crystal	space group	case	measured	theory	atomic volume [Å^3/atom]
TiV2Ru	F-43m	at 3 GPa	-	AM05	13.3
K2CaTa2O7	I4/mmm	-	-	PBEsol	14.1
NaZnAs	P6_3/mmc	-	-	PBEsol	21.6
YAl2Ge2	P-3m1	-	volume = 20.52 Å³/atom (diffraction)	HSE06	20.7
NaIrTe2	P-3m1	-	-	r2SCAN	25.2
CdHgZn3S5	Imm2	-	-	Stillinger-Weber (force field)	21.7
LaBiFe2O6	R32	-	-	HSE06	12.1
WPt2Co	Cmmm	-	-	r2SCAN	14.4
PtMo2S3Se3	P3m1	-	-	r²SCAN+rVV10	19.8
indium(III) nitride	-	-	volume = 15.39 Å³/atom (diffraction)	LDA	15.1
SrMgSb	I4/mmm	at 2 GPa	-	SevenNet-0+D3(BJ) (machine-learned potential)	27.7
MnNbPt2	P4/mmm	-	-	PET-OMat-S (machine-learned potential)	15.2
lithium peroxide	P-62m	at 6 GPa	LiO (P63/mmc) at ambient pressure: volume = 8.37 Å³/atom (diffraction)	PET-OMat-S (machine-learned potential)	7.8
calcium metavanadate	C2/m	-	-	HSE06	15.1
CsRbLi2TiSe4	P2	-	-	r2SCAN	29.9
BaCu2P2	I4/mmm	-	-	MACE-MPA-0 (machine-learned potential)	19.7
TaNbN2	Amm2	-	-	PBEsol	10.4
NaCaAt3	P6_3/mmc	at 3 GPa	-	optB88-vdW	40.5
LaCaSi4	I-4m2	-	-	LDA	20.3
KAg3ZrSe4	P-43m	+1.6% uniaxial strain along [110]	-	AM05	29.5
BaPd2P2	P4/mmm	-	-	r²SCAN-L	21.0
InGa4P5	Imm2	-	-	PBEsol	21.1
Sn7Sb	I-42m	-	-	SCAN+rVV10	27.4
CaHe2TiF6	Fm-3m	-	-	SevenNet-l3i5 (machine-learned potential)	14.4
L10 titanium aluminide	-	-2% uniaxial strain along [001]	-	EAM (force field)	16.7
SrPbTi2O6	Pmm2	-	-	PBEsol	12.1
yttrium fluoroselenide	C2/m	-	YSeF (Pnma): volume = 21.28 Å³/atom (diffraction)	PBEsol	20.6
PdZn5	P-62m	-	-	PBEsol	13.7
Ti2Pt2GeSi	R3m	-1% biaxial strain in the (0001) plane	-	PBEsol	16.7
hexagonal beta-CuCNS	-	-	CuCNS (Pbca): volume = 16.53 Å³/atom (diffraction)	vdW-DF2	18.9
CaCu2Sn2	C2/m	-	-	rVV10	22.1
YRuGa5	P4/mmm	-	-	MACE-MPA-0 (machine-learned potential)	18.9